Computed values

At the BLYP+U level, cubic PbTiO3 (space group Pm-3m) (started as Pm-3m) shows a volume per atom of 13.1 Å^3/atom. When PbTiO3 (P4mm) is measured, the volume is 12.62 Å³/atom (298 K, diffraction). At the PET-OMat-S (machine-learned potential) level, corundum-type In2O3 (-3% [0001] uniaxial strain) shows a volume per atom of 13.1 Å^3/atom. Experimentally, unstrained In2O3 (R-3c) has a volume of 12.61 Å³/atom (diffraction). At the PET-OMat-S (machine-learned potential) level, MoPt2-type VPt2 (space group Immm) (+1.2% biaxial strain in the (100) plane) shows a volume per atom of 14.9 Å^3/atom. Experimentally, unstrained VPt2 (Immm) has a volume of 14.39 Å³/atom (diffraction). At the EAM (force field) level, Al3CoTi2 (space group No. 25) shows a volume per atom of 16.0 Å^3/atom. At the PET-OMAD-S (machine-learned potential) level, AlN3Zr4 (space group No. 194) (at 2.5 GPa) shows a volume per atom of 13.7 Å^3/atom. At the PET-OMat-S (machine-learned potential) level, Pb2Se3Sn (space group No. 139) (at 4 GPa) shows a volume per atom of 27.2 Å^3/atom. At the PET-MAD-S 1.6 (machine-learned potential) level, C2PbSi (space group No. 156) shows a volume per atom of 14.2 Å^3/atom. At the SevenNet-l3i5 (machine-learned potential) level, AgBa2Sb (space group No. 225) (+3% (001) biaxial strain) shows a volume per atom of 38.7 Å^3/atom. At the PW91 level, ordered Ge0.25Sn0.75O2 (space group No. 47) shows a volume per atom of 12.3 Å^3/atom. According to SevenNet-l3i5 (machine-learned potential), K2NiF4-type O4RuSr2 (-0.8% (001) biaxial strain) has a volume per atom of 14.0 Å^3/atom. As measured, unstrained O4RuSr2 (I4/mmm) has a volume of 13.63 Å³/atom (295 K, diffraction). At the DFT-PBE level, Al4Be5Fe2 (space group No. 12) (-2.4% (001) biaxial strain) shows a volume per atom of 10.9 Å^3/atom. According to DFT-PBE, AgAs2BaRh (space group No. 119) (-3% (001) biaxial strain) has a volume per atom of 22.7 Å^3/atom.